{"formula": "Ir₃YB₂", "sg": "P6/mmm", "xc": "DFT-r2SCAN", "volume [Å³ per atom]": 13, "experimental value": "Ir3YB2 (C2/m): volume 13.18 Å³/atom (diffraction)"}
{"formula": "TiNi6Ga", "sg": "P4/mmm", "xc": "DFT-r2SCAN", "volume [Å³ per atom]": 11}
{"formula": "VCrTeBr₃", "sg": "Pmc2₁", "xc": "r2SCAN+U+rVV10", "volume [Å³ per atom]": 26}
{"formula": "K2CoO3", "sg": "Cmcm", "xc": "r2SCAN+U", "volume [Å³ per atom]": 15}